Compound & Space group & Case & experiment & Method & Calculated smallest direct gap [eV] \\
\hline
demicheleite-(Cl) (BiSCl) & - & -4.5% uniaxial strain along [010], other dimensions held & unstrained BiSCl (Pnma): band gap 1.89 eV (experimental value quoted from Springer Materials) & HSE06@PBE & 2.619 \\
ZnSe & - & on the lattice of ZnS & unstrained ZnSe (wurtzite, P63mc): band gap 2.8 eV (300 K, direct) & hybrid DFT (HSE06) & 3.240 \\
SiO$_2$ & I4/mmm & - & SiO2 (P42/mnm): optical gap 8.75 eV (single crystal, 290 K, optical absorption threshold) & DFT (LDA) & 5.276 \\
Bi2Al4O9 & Pbam & - & - & DFT (r2SCAN) & 3.199 \\